Calculated properties

In experiments on Ba3Cd2As4 (C2/m), a = 17.089, b = 4.608, c = 7.304 Å (single crystal, 296 K, single-crystal X-ray diffraction, on the paper's own axes). When Ba3Cd2As4 (space group C2/m, No. 12) (uniaxial strain ∥ [010]: -1.2%) is calculated with GGA-PBE, the lattice constant a is 17.32 Å, the lattice constant b is 4.598 Å, the lattice constant c is 7.451 Å, the density is 5.652 g/cm³, the mean distance to the nearest neighbour is 2.920 Å and the shortest distance from Cd to its first shell of neighbours is 2.765 Å. We ran SevenNet-0 (machine-learned potential) on MnFePd3Ni3 (space group P-4m2) and found that its volume is 13 Å³/atom. We ran SCAN on Fe2Pd (space group I4/mmm, No. 139) and found that its magnetic moment is 2.1 μB/atom. We ran GGA-PBE on tetragonal barium titanium oxide (space group P4mm, No. 99) (under 5 GPa) and found that its change in volume is -4.518 %. We ran GGA-PBEsol on InGaNAs (space group R3m) (+3.38% shear strain between [0001] and [1-100]) and found that its density of states within about 0.2 eV of the Fermi level is 0.328 states/eV per atom, its energy relative to the unstrained cell is 1.080 meV/atom and its shear stress is 0.537 GPa. When Ba2SrV2O8 (space group R3m, No. 160) is calculated with PBE+U, the formation energy is -3.0 eV/atom. When calcite-type indium orthoborate (-1.5% biaxial strain parallel to (0001)) is calculated with GGA-PBE, the energy relative to the unstrained cell is 4.597 meV/atom and the mean in-plane stress, positive in tension is -4.493 GPa. When NaBiS2 (space group I41/amd) (-1% biaxial strain in the (001) plane) is calculated with PET-MAD-S 1.6 (machine-learned potential), the volume is 23 Å³/atom.